## ordered AlTeBr₀.₅I₀.₅ (P1)
GW (G0W0@PBEsol) results
theoretical band gap: 3.05 eV

## 3R-InSe, +1.12% shear strain between [1-100] and [11-20]
r2SCAN+rVV10 results
energy relative to the unstrained cell: 0.276 meV/atom
shear stress: 0.268 GPa

## In5N2PAs2 (R3m)
PBEsol results
bulk modulus: 73 GPa

## ThCr2Si2-type SrCo₂Si₂, -0.5% biaxial strain in the (001) plane
HSE06 results
theoretical band gap: 0.00 eV

## In₁₀PN (P2/m)
AM05 results
theoretical band gap: 0.00 eV

## Pd3In (Pm-3m), +1.6% uniaxial strain along [110]
LDA results
theoretical band gap: 0.00 eV

## MgZnSn2O6 (R3)
HSE06 results
theoretical smallest direct gap: 4.028 eV

## Cu3Au-type Ni₃Sn, +1.6% uniaxial strain along [001], other dimensions held
HSE06 results
density of states within about 0.2 eV of the Fermi level: 0.416 states/eV per atom
mean Fermi velocity: 2.312 10⁵ m/s
energy relative to the unstrained cell: 2.618 meV/atom
uniaxial stress, positive in tension: 4.042 GPa

## Al₄NP₂Sb (P-4m2)
PET-MAD-S 1.6 (machine-learned potential) results
volume: 19.2 Å³/atom

## Rh₆Al₂B (Fm-3m)
PBEsol results
volume: 13.1 Å³/atom

## ordered Ta₀.₅Nb₀.₅W₀.₅Mo₀.₅ (I4/mmm), -1% biaxial strain in the (001) plane
HSE06 results
density of states within about 0.2 eV of the Fermi level: 0.565 states/eV per atom
energy relative to the unstrained cell: 4.082 meV/atom
mean in-plane stress, positive in tension: -4.395 GPa

## CaMn₂As₂ (P-3m1)
r2SCAN+SOC results
remark: not the ground state
net magnetic moment: 1.96 μB/atom

## As₃P (P-3m1)
HSE06+D3(BJ) results
theoretical band gap: 0.00 eV

## CaCdO₂ (R-3m)
LDA results
theoretical smallest direct gap: 2.660 eV
observed: Cd0.5Ca0.5O (alloy, Fm-3m): optical gap = 2.83 eV

## Mo₄CuPt₃ (Amm2)
PET-OMat-S (machine-learned potential) results
volume: 15.0 Å³/atom

## In₄PN₂Sb (Pm)
SevenNet-0 (machine-learned potential) results
remark: doubtful: it relaxed to a cell whose proportions differ from the given one's by over 8%
lowest optical phonon at the zone centre (negative if imaginary): 37.56 cm⁻¹

## ordered Cs₀.₂₅Rb₀.₅K₀.₂₅H (P4/mmm)
r2SCAN+D3(BJ) results
mean electron effective mass: 0.53 m_e

## LiCdSBr (P3m1)
PBEsol results
mean electron effective mass: 0.20 m_e

## HfIrRh₂ (P4/mmm)
PET-OMAD-S (machine-learned potential) results
volume: 14.9 Å³/atom

## YTaB₄ (P6/mmm)
MS1 results
density of states within about 0.2 eV of the Fermi level: 0.144 states/eV per atom

## Ti₄Cu (I4/mmm)
r²SCAN results
volume: 16.1 Å³/atom

## LaNi3Zn2 (Cmmm)
LDA (VWN) results
density of states within about 0.2 eV of the Fermi level: 0.641 states/eV per atom

## ordered Ta₀.₅Nb₀.₅P (Pmm2)
r2SCAN+SOC results
density of states within about 0.2 eV of the Fermi level: 0.093 states/eV per atom

## Co₄AlIn₂Ge (Pmmm), +1.5% biaxial strain in the (001) plane
GAM results
theoretical band gap: 0.00 eV

## Al₃P₂As (I-4m2), at 1 GPa
PBEsol results
lowest optical phonon at the zone centre (negative if imaginary): 99.37 cm⁻¹
mean lattice thermal conductivity at 300 K: 42.33 W/(m K)
lattice thermal conductivity across the c axis at 300 K: 47.59 W/(m K)
mean lattice thermal conductivity at 300 K with a single isotope of each element: 42.33 W/(m K)

## MgRuGa (Cmcm)
HSEsol results
theoretical band gap: 0.00 eV

## Al₈NP₇ (P-4m2)
GFN1-xTB (tight binding) results
volume: 20.3 Å³/atom

## Si₂CSn (Fmm2)
PET-MAD-S 1.6 (machine-learned potential) results
bulk modulus: 100 GPa

## Na₃AuO (Pm-3m), +2% biaxial strain in the (001) plane
PBEsol results
energy relative to the unstrained cell: 3.367 meV/atom
mean in-plane stress, positive in tension: 1.398 GPa

## HfTaIn4 (P4/mmm)
rev-vdW-DF2 results
remark: without LO-TO splitting
highest zone-center phonon frequency: 165 cm-1

## HfSnO₄ (P2₁/m)
HSE06+BSE results
binding energy of the lowest direct exciton: 0.896 eV
refractive index at 589 nm with excitons: 1.837

## AgBiS₂ (P-4m2)
PBEsol results
remark: without LO-TO splitting
highest zone-center phonon frequency: 236 cm-1